First-principles data

According to HSE06, the (0001) surface plane of škáchaite (CaCoC2O6) (outermost layer a half layer of Co, subsurface CO3, from the bulk band edges) has an E_vac − E_CBM of 2.31 eV.
At the r2SCAN with HSE06 band edges level, Sn on In's site in Ca3InP3 in Pnma shows an unpaired electron count at charge +1 of 0.00, an unpaired electron count at charge 0 of 1 and an unpaired electron count at charge -1 of 0.00.
According to CCSD(T) embedded in RPA+, arsenic hopping between interstitial positions in indium(III) phosphide (InP) (singly positive) (remark: The lowest form's or the saddle's largest moves, in the smaller cell and then in HSE06, add up to over 0.8 Å, so HSE06's value is less sure; The region's orbitals weren't clearly set apart from the rest in both structures, so the two regions may not be alike) has a migration energy Em for 3D transport of 0.61 eV.
At the r2SCAN with HSE06 band edges level, a carbon dopant on an oxygen site (CO) in Y3ONS2 in C2/m (remark: further charges may be stable) shows an unpaired electron count at charge +4 of 0.00, an unpaired electron count at charge +3 of 1, an unpaired electron count at charge -1 of 1 and an unpaired electron count at charge -2 of 0.00.
According to HSE06, a nitrogen dopant on a selenium site (NSe) in arsenic selenide (As2Se3) in Pnma (Wyckoff 4c, x = 0.21, y = 0.25, z = 0.31) (remark: The perfect crystal gains by a distortion that a defect or a carrier set off in another calculation, so it is probably unstable at 0 K, and these numbers are for the undistorted form) has an E(+1/-1) - E_VBM of 0.22 eV and an E_CBM - E(+1/-1) of 1.05 eV.
According to r2SCAN, the (100) surface plane of Ga5Mg2 in I4/mmm (outermost layer MgGa, subsurface 3 Ga) has an E_surf of 0.84 J/m².
At the HSE06 level, the (20-1) surface of Mg2VN3 in C2/c (ending in Mg2VN3 over Mg2VN3, from the bulk band edges) shows an ionisation energy of 4.82 eV.
At the r2SCAN+rVV10 level, barium hexafluorophosphate (Ba(PF6)2) in P-4m2 shows an exfoliation energy normalised by in-plane area of 9.2 meV/Å^2, an E_exfol/atom of 21 meV/atom, an ionization potential of the 2D sheet of 10.92 eV and an electron affinity of an isolated layer of 2.06 eV.
According to HSE06, an iron dopant on a tantalum site (FeTa) in B-tantala in C2/c (remark: further charges may be stable) has a 0–0 transition energy for hole capture starting from charge state -3 of 3.67 eV, a relaxation energy E_rel (hole capture, initial charge -3) of 0.86 eV, an average phonon energy ⟨ħω⟩ for hole trapping at a defect of charge -3 of 92 meV, a Huang–Rhys factor (lower bound) for hole capture in the -3 charge state of 9.4, a classical barrier ΔEb for non-radiative hole capture in the -3 charge state of 2.30 eV and a PL peak position for radiative hole capture by the -3 charge state of 2.81 eV.
As measured, SrAl4O7 (C2/c) has a volume of 13.03 Å³/atom (diffraction). According to r2SCAN, SrAl4O7 in C2/c has a mean atomic volume of 13.1 Å3/atom.
At the r2SCAN level, the (100) surface plane of V3InO9 in C2/c (outermost layer a half layer of In, subsurface O) shows a surface relaxation Δz of the outer In atoms (relative to the slab center, outward positive) of -1.24 Å.
According to r2SCAN, the (001) surface of MgScRhO4 in Imma (ending in half a plane of Mg over Rh2O4, from the bulk band edges) has an E_vac − E_CBM of 2.56 eV.